1. 3R-WS2 (space group R3m): PBE+D3(BJ) mean electronic dielectric constant ε∞ 11.78, n_avg (long-wavelength limit, mean over directions) 3.433; vs expt.: electronic permittivity 19 (3R, in the basal plane, 298 K, derived from reflectance at 0.83 um); WS2 (layered, uniaxial, P63/mmc): refractive index 2.44 (at 1550 nm, along c, spectroscopic ellipsometry)
2. rock-salt CsCl (space group Fm-3m), (110) surface, 9.8 Å film: PBEsol theoretical bandgap 4.3 eV; vs expt.: bulk CsCl (Pm-3m): band gap 8.2 eV
3. Ga3Al4P7 (space group R3m), Pb substituting for Ga (site 3 of 3), 1 in 9: PBE (remark: doubtful) total magnetic moment per cell 0.013 μ_B, highest spin moment of any atom 0.001 μ_B
4. trigonal BeZnO₂ (space group P3m1, No. 156), neutral Zn vacancy (VZn), pure-element reservoirs, 36-atom supercell: r²SCAN+D4 (remark: doubtful: it includes the strain energy of another functional's geometry) formation energy E_f 5.8 eV
5. tetragonal Fe₃Co₄ (space group I4mm, No. 107), Pd-for-Co substitution (PdCo) (site 3 of 4), x_Pd = 25%: r2SCAN mean density of states in a window of roughly ±0.4 eV centred on EF 0.665 states/eV per atom, spin polarization around the Fermi energy -63.52 %, total magnetic moment per cell 14.52 μ_B, highest spin moment of any atom 2.998 μ_B
6. Cu2O (space group Pn-3m), neutral Li interstitial, 24-atom cell, O-rich: r2SCAN (remark: doubtful) formation energy E_f 0.4 eV
7. Mo2SSe3 (space group P3m1), neutral S interstitial, 24-atom cell, from the pure elements: LDA (remark: doubtful: it includes the strain energy of another functional's geometry) formation energy E_f 1.4 eV
8. tetragonal Ni₂CuZn₃ (space group P4/mmm, No. 123), (110) surface plane, 7.6-Å-thick slab: BLYP workfunction 4.3 eV
9. tetragonal TiCu₂Al (space group P4mm, No. 99), (110) surface plane, 6.2-Å-thick slab: r2SCAN workfunction 4.4 eV
10. monoclinic W₃MoN₄ (space group Cm, No. 8), neutral W vacancy (VW) (site 2 of 3), supercell of 24 atoms: PBE mean outward NN displacement Δr around the defect 0.068 angstrom, maximum host-atom displacement Δr_max 0.133 angstrom
11. tetragonal GeFe₂O₄ (space group I4₁/amd, No. 141): PBEsol mean density of states in a window of roughly ±0.4 eV centred on EF 0.459 states/eV per atom, spin polarization around the Fermi energy -98.84 %, highest spin moment of any atom 3.560 μ_B; vs expt.: GeFe2O4 (Fd-3m): ordered moment 3 μB (for Fe, give or take 0.1, in a non-coplanar order with six propagation vectors, by neutron diffraction, on a single crystal)
12. SiC (space group Pmma), Al substituting for Si (next to 4 C), 1 in 16: PBEsol substitutional energy 0.0 eV
13. monoclinic MoReS₂Se₂ (space group Cm, No. 8), two-dimensional crystal, 1 layer thick: PBE+D3(BJ) avg. NN distance rNN 2.431 angstrom, thickness t measured between outermost atomic centres 3.496 angstrom, unit-cell parameter a 3.153 angstrom, b 5.581 angstrom
14. cubic PtZn₂ (space group Fm-3m, No. 225), Cu-for-Pt substitution (CuPt), on 1 of 8 sublattice sites: SevenNet-0 (machine-learned potential) substitutional energy 1.3 eV
15. tetragonal KMgScN₂ (space group P-4m2, No. 115), Sb-for-Mg substitution (SbMg), on 1 of 8 sublattice sites: PBEsol substitutional energy 3.0 eV
16. CuPt-ordered Ga₂PAs, neutral P on the As site (PAs), supercell of 28 atoms: PBE theoretical maximum gap around the Fermi energy 0.779 eV, theoretical energy of the lowest unoccupied state relative to the highest occupied state 0.779 eV; vs expt.: undoped Ga2PAs (alloy, F-43m): band gap 2.0 eV (300 K)